Calculated properties

Experiment gives TiO2 (P42/mnm) a volume of 10.39 Å³/atom (300 K, diffraction). Calculations on TiO2(B) with PET-OMat-S (machine-learned potential) yield an average volume per atom of 12.2 Å3/atom.
With rev-vdW-DF2, we obtain for Pt4Mg3In5 (P-43m, cubic) an average volume per atom of 21.9 Å3/atom.
With HSE12s, we obtain for Sn3Si2 (Imm2, orthorhombic) (+1% uniaxial deformation along [010]) an average volume per atom of 28.6 Å3/atom.
Calculations on GeSi2 (I-4m2, tetragonal) ((001) in-plane biaxial strain of -1%) with SCAN yield an average volume per atom of 20.6 Å3/atom.
Calculations on Ti4Si3Ge (Cm, monoclinic) with DFT (LDA) yield an average volume per atom of 14.4 Å3/atom.
Calculations on LaBiO4 (C2/c) with TM yield an average volume per atom of 14.9 Å3/atom.
With r2SCAN+rVV10, we obtain for Ba2Ir2RhAuB4 (C222, orthorhombic) an average volume per atom of 17.5 Å3/atom.
Calculations on SrCaO4 (P2/c, monoclinic) with SevenNet-0 (machine-learned potential) yield an average volume per atom of 14.2 Å3/atom.
With PET-OMAD-S (machine-learned potential), we obtain for InGa2As3 (P63mc) an average volume per atom of 24.6 Å3/atom.
With PET-MAD-S 1.6 (machine-learned potential), we obtain for Rb2YSbTe4 (P2/m, monoclinic) an average volume per atom of 37.6 Å3/atom.
With r2SCAN+D3(BJ)-ATM, we obtain for Ta2SiP (P4mm, tetragonal) an average volume per atom of 15.4 Å3/atom.
Calculations on H6O2ICl (R3m, rhombohedral) ((0001) in-plane biaxial strain of -1%) with r2SCAN+rVV10 yield an average volume per atom of 13.2 Å3/atom.
With hybrid DFT (HSE06), we obtain for CdCuTeF (P4/nmm, tetragonal) an average volume per atom of 18.3 Å3/atom.
With r2SCAN+rVV10, we obtain for BaSrAuAs (F-43m, cubic) an average volume per atom of 29.2 Å3/atom.
Calculations on Ti3Ru (Cmcm, orthorhombic) with r2SCAN+rVV10 yield an average volume per atom of 15.5 Å3/atom.
With DFT (r2SCAN), we obtain for InGa2AlP4 (I-4, tetragonal) an average volume per atom of 21.6 Å3/atom.